Computed values

Task: estimate the r2SCAN result for In<sub>3</sub>Ga<sub>3</sub>PSb<sub>5</sub> (Pmm2, #25) (-1.2% biaxial strain in the (001) plane).
Answer: longest center-to-vertex distance in the Sb coordination polyhedron 3.838 Å and out-of-plane strain ε<sub>⊥</sub> for the (001) orientation 5.025 %

Q: What does HSE06 give for cadmium metasilicate (CdSiO<sub>3</sub>) (R-3, #148)?
A: The heat of formation is -2.1 eV/atom.
In experiments on CdSiO3 (phase not stated), the formation enthalpy is -283.9 kcal/mol, or -2.462 eV/atom (298 K).

Task: estimate the LDA result for C<sub>14</sub>H<sub>8</sub>Se<sub>2</sub> (P2<sub>1</sub>/c, #14) (+2% biaxial strain in the (100) plane, other dimensions held).
Answer: direction-averaged hole mass m<sub>h</sub> (harmonic mean) 3.328 m_0

Task: estimate the r2SCAN result for CdMg7S6Se2 (P3m1) (+3% biaxial strain in the (0001) plane, other dimensions held).
Answer: m<sub>e</sub>* 0.30 m_0

Q: What does SOGGA give for In<sub>4</sub>C<sub>2</sub>SSe (I-4, #82)?
A: The bulk modulus is 85 GPa.

Task: estimate the HSE06 result for Cs<sub>4</sub>Pb<sub>4</sub>I<sub>3</sub>Cl<sub>9</sub> (Pm, #6).
Answer: calculated energy gap 3.5 eV

Q: What does LDA give for silicon (Si) (C2/m, #12) (remark: without LO-TO splitting)?
A: The ω<sub>max</sub>(Γ) is 543 1/cm.
Measurements on Si (diamond cubic, Fd-3m) find a highest zone-centre phonon of 520 cm⁻¹ (single crystal, micro-Raman).

Q: What does MACE-MPA-0 (machine-learned potential) give for LiHfCoGe (F-43m, #216)?
A: The lowest q = 0 optical phonon frequency ν<sub>opt</sub> (minus sign if imaginary) is 184.0 1/cm.